Calculated properties

Compound  Symmetry  Case  Method  Remark  Result  experiment
Cu2MnPbS4  I-42m  -  DFT-PBE  -  volume per atom 21.7 A^3/atom  -
hafnium titanate (HfTiO4)  I-4m2  +2.4% biaxial strain in the (001) plane  DFT-r2SCAN  -  computed Eg^dir 2.816 eV  -
Cu2Co3Ni3  R-3m  at 5 GPa  DFT-PBEsol  -  net magnetization 0.83 μ_B/atom  -
zinc-blende AlP  F-43m  -  DFT (LDA)  -  static dielectric constant 10.5  static permittivity = 9.8 (zincblende, 298 K)
HfW2TiSi8  Amm2  on the lattice of HfZr2TiSi8  PW91  -  density of states within about 0.4 eV of the Fermi energy 0.528 states/eV per atom  -
Fe3Pt4Ni5  Amm2  +3% biaxial strain in the (010) plane  DFT-PBEsol  -  largest Ni–ligand distance in the first coordination shell 2.851 Å; strain perpendicular to the (010) plane -2.213 %  -
SnCd3Zn3Se7  R3m  -  DFT-PBEsol  -  computed Eg^dir 0.524 eV  -
Sb2STe2  R3m  +1% biaxial strain in the (0001) plane  PBE+D3(BJ)  without LO-TO splitting  ω_max(Γ) 205 cm⁻¹  -
Sn2GeSiO8  C2  -  DFT-PBE  doubtful  harmonic average of the effective mass of holes over crystal directions 3.944 m₀  -
VPt2S6  -  nanosheet, on the lattice of VPt2Se6  DFT-PBE  -  WF 5.97 eV  -
NaNdS2  R-3m  +1% biaxial strain in the (0001) plane  DFT-PBE  -  cell length a 4.172 Å; lattice parameter c 19.73 Å; ρ 3.876 g/cm³; nearest-neighbor distance averaged over all atoms 2.878 Å; minimum first-shell distance around Nd 2.838 Å; largest Nd–ligand distance in the first coordination shell 2.838 Å  unstrained NaNdS2 (α-NaFeO2 type, R-3m): a = 4.1, c = 19.9 Å (X-ray diffraction)
Na2Cd3Se4  P-43m  -  DFT-PBEsol  -  C44 11.29 GPa  -
Hf2Ag  I4/mmm  at 1.5 GPa  rev-vdW-DF2  -  density of states within about 0.2 eV of the Fermi energy 0.413 states/eV per atom; mean magnitude of the group velocity on the Fermi surface 4.624 10⁵ m/s  -
Ga3P2As  Imm2  -  GFN1-xTB (tight binding)  -  bulk elastic modulus 65 GPa  -
NaCuO  P4/mmm  -  DFT-PBE  -  volume per atom 14.7 A^3/atom  NaCuO (I4/m): volume = 15.31 Å³/atom (diffraction)
TaW2  Fmmm  +1.2% biaxial strain in the (001) plane  DFT-PBE  -  density of states within about 0.2 eV of the Fermi energy 0.473 states/eV per atom; mean magnitude of the group velocity on the Fermi surface 7.236 10⁵ m/s; E_strain 5.845 meV atom⁻¹; mean in-plane normal stress in the tension-positive convention 4.534 GPa  -